Computed values

- arsenic tritelluride, free-standing 2D crystal: HISS computed widest band gap in the vicinity of the Fermi level 1.045 eV, computed energy of the lowest unoccupied state relative to the highest occupied state 1.045 eV
- hexagonal GST-147, Pd replacing Ge, 1 in 4: r²SCANh computed widest band gap in the vicinity of the Fermi level 0.409 eV, computed energy of the lowest unoccupied state relative to the highest occupied state 0.000 eV; vs experiment: GeSb4Te7 (amorphous): optical gap 0.5 eV (film, optical transmission)
- VCa₂O₃ (space group C2/m, no. 12), Zr replacing vanadium, 1 in 8: r²SCAN+rVV10 computed widest band gap in the vicinity of the Fermi level 0.386 eV, computed energy of the lowest unoccupied state relative to the highest occupied state 0.245 eV
- magnesium heptaboride (space group C2/m, no. 12), N replacing B (site 2 of 5), 1 in 56: PBEsol computed widest band gap in the vicinity of the Fermi level 0.933 eV, computed energy of the lowest unoccupied state relative to the highest occupied state 0.114 eV; vs experiment: undoped MgB7 (Imma): band gap 1.9 eV (single crystal, UV-vis spectroscopy)
- NbTaLi₂O₆ (space group Pmm2, no. 25): GW (G₀W₀@r²SCAN) computed widest band gap in the vicinity of the Fermi level 3.695 eV, computed energy of the lowest unoccupied state relative to the highest occupied state 3.695 eV
- HgGaAlS3Se (space group P1), neutral Se-on-Hg antisite, 35-atom cell: PBEsol computed widest band gap in the vicinity of the Fermi level 1.270 eV, computed energy of the lowest unoccupied state relative to the highest occupied state 1.270 eV
- HgK₂Rb₂P₂ (space group R-3m, no. 166), S replacing P, 1 in 8: RS-DDH computed widest band gap in the vicinity of the Fermi level 0.956 eV, largest atomic spin magnetic moment 0.019 μB
- AlGa₃P₃As (space group Pmm2, no. 25), Se replacing P (site 3 of 6), 1 in 12: HSE06 computed widest band gap in the vicinity of the Fermi level 1.486 eV, computed energy of the lowest unoccupied state relative to the highest occupied state 0.000 eV
- TiCr₂O₄ (space group C2/c, no. 15), Ga replacing Ti, 1 in 4: HSE06 computed widest band gap in the vicinity of the Fermi level 1.446 eV, computed energy of the lowest unoccupied state relative to the highest occupied state 0.000 eV
- molybdenum(VI) oxide-II: DD-r²SCANH computed widest band gap in the vicinity of the Fermi level 3.859 eV, computed energy of the lowest unoccupied state relative to the highest occupied state 3.859 eV; vs experiment: MoO3 (orthorhombic alpha-MoO3, Pnma): band gap 3.2 eV
- 4H-zinc sulphide (space group P6₃mc, no. 186), Sn replacing Zn (site 1 of 2), 25% Sn: SG4 computed widest band gap in the vicinity of the Fermi level 0.373 eV, computed energy of the lowest unoccupied state relative to the highest occupied state 0.373 eV; vs experiment: undoped ZnS (4H, P63mc): band gap 3.85 eV
- In4P3Sb (space group P1): GW (G₀W₀@r²SCAN) computed widest band gap in the vicinity of the Fermi level 0.331 eV, computed energy of the lowest unoccupied state relative to the highest occupied state 0.331 eV
- La3MnGaSe7 (space group P63): HSE06 (remark: not the ground state) computed widest band gap in the vicinity of the Fermi level 2.373 eV, computed energy of the lowest unoccupied state relative to the highest occupied state 2.373 eV, largest atomic spin magnetic moment 4.519 μB
- Ca4NiO6 (space group R-3c): HSE06 computed widest band gap in the vicinity of the Fermi level 2.948 eV, computed energy of the lowest unoccupied state relative to the highest occupied state 2.948 eV
- Ba2AuO2Br (space group R-3m): rVV10 computed widest band gap in the vicinity of the Fermi level 2.175 eV, computed energy of the lowest unoccupied state relative to the highest occupied state 2.175 eV
- zircon-type gadolinium vanadate, Pt replacing vanadium, 1 in 6: DD-PBE0 (remark: doubtful) computed widest band gap in the vicinity of the Fermi level 2.512 eV